DFT results

## ordered Ge1.5Si1.5N4 in No. 9, indium-for-germanium substitution (In(Ge)) (site 3 of 3), 1 out of 6
PBE results
unit-cell parameter a: 8.169 angstrom
b: 14.27 angstrom
length of lattice vector c: 5.827 angstrom
average bond length at the dopant site (4 nearest neighbors): 2.068 angstrom
volume change per atom: 3.495 %

## In2Ga2P3As in No. 6
PBEsol results
average volume per atom: 23 Å3/atom

## PbHgS2(11-20) surface in No. 160, t_film = 6.1 Å
HSE06@PBE results
theoretical band-gap energy: 2.1 eV

## Cr3AlO4Cl4, nanosheet
LDA results
maximum local spin moment: 2.791 μB

## MoSTe, neutral missing molybdenum atom (V(Mo)) in a sheet, +1% in-plane biaxial strain, 36-atom supercell
HSE06 results
remark: doubtful
electron affinity (EA): 4.3 eV

## ordered Ni2Ge0.25Si0.75 in No. 6, titanium-for-nickel substitution (Ti(Ni)) (site 5 of 8), 1 out of 16
r2SCAN+rVV10 results
remark: doubtful: it includes the strain energy of another functional's geometry
energy of substitution: 0.5 eV

## 2H-WS2, chromium-for-tungsten substitution (Cr(W)), 12.5% Cr-doped
GFN1-xTB (tight binding) results
remark: doubtful: it relaxed to a cell whose proportions differ from the given one's by over 8%
theoretical largest spacing between adjacent energy levels near the Fermi level: 0.817 eV
theoretical energy of the lowest unoccupied state relative to the highest occupied state: 0.817 eV
observed: undoped WS2 (layer-type, P63/mmc): band gap = 1.35 eV

## ScInAl2Zn2O8 in No. 6
PBE results
theoretical density: 4.919 g/cc
avg. NN distance r_NN: 1.958 angstrom
unit-cell parameter a: 5.674 angstrom
b: 3.270 angstrom
length of lattice vector c: 8.812 angstrom
conventional-cell β: 102.6 deg

## Ti2HfCN2(110) surface in No. 139, t_film = 4.4 Å
RPBE results
remark: doubtful: it includes the strain energy of another functional's geometry
E_surf: 1.2 J m⁻²

## Cs2CoNiCl6 in No. 164
PBEsol results
maximum local spin moment: 2.503 μB

## 1T-TaS2 in P-3m1, sheet, 3 layers
r2SCAN+rVV10 results
density of states N(E) averaged over approximately E_F ± 0.2 eV: 0.466 states/eV per atom

## ordered Mg0.5Zn0.5O in No. 156, silver-for-zinc substitution (Ag(Zn)), 1 out of 9
MACE-MPA-0 (machine-learned potential) results
energy of substitution: 3.1 eV

## VMn2Si in Fm-3m, (110) surface, 7.9 Å film
PBEsol results
remark: doubtful
avg. NN distance r_NN: 2.395 angstrom
separation of the film's two opposite outermost atomic planes: 6.154 angstrom
shortest nearest-neighbor distance: 2.381 angstrom

## wurtzite ZnO(10-10) surface, t_film = 11.4 Å
PBE+D3(BJ) results
IP: 5.8 eV
observed: ionisation energy = 7.82 eV ((10-10) face)

## LiAg, thin (110)-oriented layer, approximately 11 Å thick, with Y on the outermost Li sites
PBE results
density of states N(E) averaged over approximately E_F ± 0.2 eV: 0.694 states/eV per atom

## WMoSSe3 in No. 8, nanosheet, 2-layer stack
PBE+D3(BJ) results
avg. NN distance r_NN: 2.469 angstrom
vertical distance between the top and bottom atoms: 9.710 angstrom
mean layer spacing: 6.304 angstrom

## B1 LuN(001) surface, t_film = 7.0 Å
PBE results
E_vac − E_F: 2.8 eV

## C49 TiSi2 in Cmcm, (001) surface, 8.8 Å film
LDA results
E_vac − E_F: 4.7 eV
observed: TiSi2 (Fddd): work function = 4 eV

## ZrGa3(100) surface in No. 139, t_film = 5.9 Å
r2SCAN results
theoretical band-gap energy: 0.0 eV

## WSeS in No. 12, nanosheet, 1L
PBE results
IP: 5.3 eV

## α-ZrSi in Pnma, (010) surface, 3.8 Å film
rVV10 results
remark: doubtful: it includes the strain energy of another functional's geometry
E_surf: 2.0 J m⁻²

## MoReS4 in Cm, sheet, 2 layers
PBE+D3(BJ) results
E_vac − E_F: 4.4 eV

## PbSnSe2 in No. 129
PBEsol results
average volume per atom: 28 Å3/atom

## half-Heusler YPtBi, antimony-for-bismuth substitution (Sb(Bi)), 1 out of 8
r2SCAN results
energy of substitution: -0.6 eV